First-principles data

At the SCAN level, Hf4SnS9Se (P3m1, No. 156) shows a calculated VBM–CBM gap of 0.77 eV.
At the HSEsol+SOC level, Fr2ZnCdAs2 (P-6m2, No. 187) (+1.5% isotropic strain within the (0001) plane) (remark: doubtful: so small a gap may close between the k-points) shows a calculated VBM–CBM gap of 0.02 eV.
At the HSE12s level, NaCl-type NpBi shows a calculated VBM–CBM gap of 0.00 eV.
At the r2SCAN+rVV10 level, Pb3CdS4 (P-43m, No. 215) shows a calculated VBM–CBM gap of 0.83 eV.
According to rev-vdW-DF2, MoTiTe4 (P-6m2, No. 187) has a calculated VBM–CBM gap of 0.00 eV.
According to r2SCAN+SOC, MgZrF6 (P4/mmm) (+2.4% biaxial strain in the (001) plane, other dimensions held) has a calculated VBM–CBM gap of 0.26 eV.
At the TM level, Pt (R-3m, No. 166) shows a calculated VBM–CBM gap of 0.00 eV. Experiment gives Pt (Fm-3m) a band gap of 0 eV (a metal, no gap).
At the TASK level, Pb7Se3Te4 (R3m, No. 160) shows a calculated VBM–CBM gap of 1.45 eV.